[MACE-MPA-0+D3(BJ) (machine-learned potential)] cubic perovskite CsCaF3, (001) in-plane biaxial strain of -1%: V/N = 18.7 Å³ per atom
[GFN1-xTB (tight binding)] AlB5N6 (space group Amm2) (remark: doubtful: it relaxed to a cell whose proportions differ from the given one's by over 8%): orientationally averaged effective hole mass (harmonic average) = 1.801 m_0
[HSE06@PBE] MgCdTe2 (space group P-4m2): theoretical smallest direct gap = 2.079 eV
[PBEsol] La2Zr2O7 (space group Fd-3m), -2.4% uniaxial strain along [001]: V/N = 13.9 Å³ per atom [lab value: unstrained La2Zr2O7 (Fd-3m): volume = 14.26 Å³/atom (diffraction)]
[PBE] Fe3Pt2Ni3 (space group Pmmm), +4.5% shear strain between [100] and [010]: magnetic moment = 1.43 Bohr magnetons per atom
[PBE] Fe2Ni (space group I4/mmm): V/N = 11.4 Å³ per atom
[PBE] Mg4PdO6 (space group R-3c): V/N = 11.2 Å³ per atom
[HSE06@PBE] K4GaTaCl12 (space group R-3m): theoretical bandgap = 2.98 eV
[PET-MAD-S 1.6 (machine-learned potential)] Au2CuSn3 (space group C2/m): VRH shear modulus G = 24.88 GPa, E_Hill = 67.70 GPa, Poisson's ratio νH in the Hill approximation = 0.361, polycrystalline longitudinal sound velocity = 3.302 km/s, speed of sound (shear waves, polycrystal) = 1.542 km/s, Debye temperature derived from elastic moduli = 185.8 K
[vdW-DF-cx] RbNaNiF4 (space group I4mm), with the lattice vectors of KNaNiF4: magnetic moment = 0.29 Bohr magnetons per atom
[LDA] Si3As3N (space group P63/m), +1.5% biaxial strain in the (0001) plane (remark: doubtful: the gap is so narrow that the bands may be crossed or inverted): theoretical smallest direct gap = 1.010 eV
[PBE] SnO2 (space group Fd-3m): lowest zone-center optical phonon frequency (negative if imaginary) = -127.7 cm⁻¹, relative permittivity εr (electronic contribution, averaged over directions) = 2.778, static refractive index n(0) averaged over directions = 1.667, ne − no = 0.000 [lab value: SnO2 (cassiterite (rutile), P42/mnm): size of the birefringence = 0.097 (at 589 nm); SnO2 (rutile, P42/mnm): electronic permittivity = 4; SnO2 (tetragonal, P42/mnm): refractive index = 1.996 (at 589 nm)]